chalcopyrite silver indium diselenide by r²SCAN => cohesive energy E$_{coh}$ 3.12 eV atom⁻¹ [lab value: cohesive energy = 3.122 eV per atom (heat of atomization)]
orthorhombic silicon(IV) selenide, on the r2SCAN+rVV10 structure by G₀W₀@HSE06 => calculated bandgap 3.70 eV [lab value: SiSe2 (phase not stated): band gap = 2.4 eV]
orthorhombic vanadium(III) oxide chloride (Pmmn) by optB88-vdW (remark: in its own antiferromagnetic order) => magnetic moment 0.00 μ_B/atom
triclinic iron(II) pyroborate (P$\bar{1}$) by revTPSS (remark: in its own antiferromagnetic order) => magnetic moment 0.00 μ_B/atom
perovskite lanthanum rhodium oxide by rev-vdW-DF2 => volume per atom 12.6 Å³/atom [lab value: volume = 12.43 Å³/atom (294 K, diffraction)]
perovskite sodium magnesium trifluoride (Pnma) by revTPSS => single-crystal elastic constant C33 121 GPa, single-crystal elastic constant C44 40.0 GPa, single-crystal elastic constant C66 44.6 GPa
RuSe2 (Pa-3), on the r2SCAN structure by r2SCAN0 => calculated E$_{g}$^dir 2.18 eV
B2 caesium iodide by r2SCAN+D3 => single-crystal elastic constant C33 25.6 GPa, single-crystal elastic constant C44 7.9 GPa, single-crystal elastic constant C66 7.9 GPa [lab value: C44 = 6.2 GPa (single crystal, 298 K, adiabatic)]